We ran r2SCAN meta-GGA on the osmium oxide OsO2 (Pa-3) and found that its total magnetic moment per atom is 0.0 μB per atom. When the barium gallium nitride Ba3Ga2N4 (Pnna) (temperature: 300) is calculated with r2SCAN meta-GGA, the phonon thermal conductivity κ_ph in the direction where it is highest, from the Boltzmann equation with r2SCAN at 300 K is 3.06 W/(m K), the isotropic average of the lattice thermal conductivity tensor at 300 K without isotopic disorder (phonon Boltzmann equation, r2SCAN meta-GGA) is 2.01 W/(m K), the four-phonon contribution to the total scattering rate of heat-carrying phonons at 300 K (BTE, r2SCAN) is 7 % and the κ-weighted median phonon MFP (r2SCAN, BTE, 300 K) is 7.4 nm. As measured, CuCo2S4 (Fd-3m) has a density of 4.83 g/cm³ (carrollite). When CuCo2S4 (Fd-3m) is calculated with r2SCAN meta-GGA, the ρ is 4.91 g/cm3, the E_compound − E_competing phases is -41 meV/atom, the cohesion energy is 4.11 eV/atom and the DOS at the Fermi level is 0.58 per eV per atom. We ran r2SCAN meta-GGA on Cd3(SeO3)2(SeO4) (P2_1) and found that its total magnetic moment per atom is 0.0 μB per atom. When the barium calcium zinc phosphide BaCaZnP2 (Cmc2_1) is calculated with r2SCAN meta-GGA, the large-polaron mass m_pol (holes) is 0.733 m₀, the Fröhlich electron–LO-phonon coupling constant α for the conduction band is 0.76, the binding energy of the large electron polaron is 24.9 meV, the Fröhlich hole–LO-phonon coupling constant α is 0.89, the large hole polaron binding energy is 29.4 meV and the mode-averaged longitudinal polar-optical phonon energy is 33 meV. When the scandium copper silicide ScCuSi (Pmma) is calculated with r2SCAN meta-GGA, the theoretical VBM–CBM gap is 0.0 eV. Measurements on NaNbO2 (P63/mmc) find a volume of 11.01 Å³/atom (diffraction). We ran r2SCAN+rVV10 on NaNbO2 (P63/mmc) and found that its average volume per atom is 11 Å³/atom. We ran BEEF-vdW on AlPS (Pnma) and found that its total magnetic moment per atom is 0.0 μB per atom. When β-Na3SbS4 is calculated with HSE06 hybrid DFT, the theoretical minimum vertical gap between the valence and conduction bands is 3.14 eV. We ran r2SCAN meta-GGA on the cesium yttrium zinc telluride CsYZnTe3 (Cmcm) and found that its ΔE_f is -1.3 eV/atom. When CaAl4O7 (C2/c) is calculated with DD-r2SCANH, the offset of the lowest direct gap above the band gap computed with DD-r²SCANH is 0.00 eV. We ran r2SCAN+rVV10 on the Na-Zn-Pb compound Na2ZnPb (Cmcm) and found that its average volume per atom is 26 Å³/atom. When the barium palladium germanide BaPd2Ge2 (I4/mmm) (wavelength: 633, thickness: 10) is calculated with GGA-PBEsol, the color coordinate difference a* − b* is -13. When the Na-Tl compound Na3Tl2 (R-3m) is calculated with phonons alone in PBEsol, at 300 K, the electron mean free path at 300 K is 5.1 nm. We ran G0W0 with the Bethe-Salpeter equation (from r2SCAN) on Li3HSe (Pm-3m) and found that its lowest G₀W₀-BSE excitation energy at Q = 0 is 5.52 eV and its theoretical binding energy of the exciton associated with the optical gap is 0.49 eV. We ran r2SCAN+rVV10 on NaLaOS (P4/nmm) and found that its ΔE_f is -2.6 eV/atom.